1. AgMnSe2 (space group I-42d): DFT (PBEsol) (remark: not the ground state) net spin moment 0.00 μB/atom
2. Fe₂Pt (space group Cmmm): WC net spin moment 1.94 μB/atom
3. VSn₂I₆ (space group C2/m): LC-ωPBE net spin moment 0.33 μB/atom
4. YTiBr₂Cl₄ (space group P1): r2SCAN+D3(BJ) net spin moment 0.12 μB/atom
5. dinickel orthosilicate (space group Fd3̄m), (110) in-plane biaxial strain of +1.6%: DFT (r2SCAN) net spin moment 0.57 μB/atom
6. RhCo₄ (space group R3̄m): DFT (LDA) net spin moment 1.36 μB/atom
7. FeCo₂Ga (space group Fm3̄m), (001) in-plane biaxial strain of +2.4%: hybrid DFT (HSE06) net spin moment 1.56 μB/atom; vs experiment: unstrained FeCo2Ga (Fm-3m): net moment 1.26 μB/atom
8. NiSnO₂ (space group P6₃/mmc): DFT (r2SCAN) (remark: not the ground state) net spin moment 0.46 μB/atom
9. Ti3PbB (space group Pm-3m), on the lattice of Ti3GaB: LAK net spin moment 0.00 μB/atom
10. Mo2Rh3Ni (space group P-6m2): DFT (r2SCAN) net spin moment 0.17 μB/atom
11. Fe5Ni (space group P4/mmm), +3% uniaxial strain along [001], other dimensions held: rev-vdW-DF2 (remark: not the ground state) net spin moment 2.15 μB/atom
12. Cr₂PtAu₅ (space group I4/mmm): WC net spin moment 1.09 μB/atom
13. TiCo₄Cu₃ (space group I4/mmm): SOGGA net spin moment 0.58 μB/atom
14. GdFe2Si2 (space group I4/mmm): PBEsol+SOC net spin moment 1.39 μB/atom
15. hexagonal iron monogermanide (space group P6/mmm), (101̄0) in-plane biaxial strain of -3%: DFT (r2SCAN) net spin moment 1.04 μB/atom; vs experiment: unstrained FeGe (cubic B20, P213): saturation moment per atom 0.5 μB
16. CrSe (space group P63/mmc): TM net spin moment 1.84 μB/atom
17. FeMo₅Ge₂ (space group P4̄m2): DFT (r2SCAN) net spin moment 0.32 μB/atom
18. MnCo₂Sn (space group Fm3̄m), (001) in-plane biaxial strain of -3%: DFT (PBEsol) net spin moment 1.25 μB/atom; vs experiment: unstrained MnCo2Sn (Fm-3m): saturation moment per atom 1.27 μB
19. TaVAu₁₀ (space group Imm2): DFT (r2SCAN) (remark: not the ground state) net spin moment 0.21 μB/atom
20. Mg₃Mn₃Se₄Te₂ (space group P3m1): HLE17 (remark: not the ground state) net spin moment 1.25 μB/atom
21. AgMn2InTe4 (space group I-42m), +1.5% biaxial strain in the (001) plane, other dimensions held: PBEsol+U net spin moment 0.00 μB/atom
22. PtNi₄ (space group I4/m): DFT (PBEsol) net spin moment 0.59 μB/atom
23. CrNi₃ (space group Pm3̄m), at the lattice parameters of CrIr₃: SCAN+rVV10 (remark: doubtful: the cells may be in different spin or electronic states, so their differences needn't come from the stated change) net spin moment 1.17 μB/atom
24. Ni7Ge (space group Fm-3m), +1.2% biaxial strain in the (001) plane: optB88-vdW net spin moment 0.31 μB/atom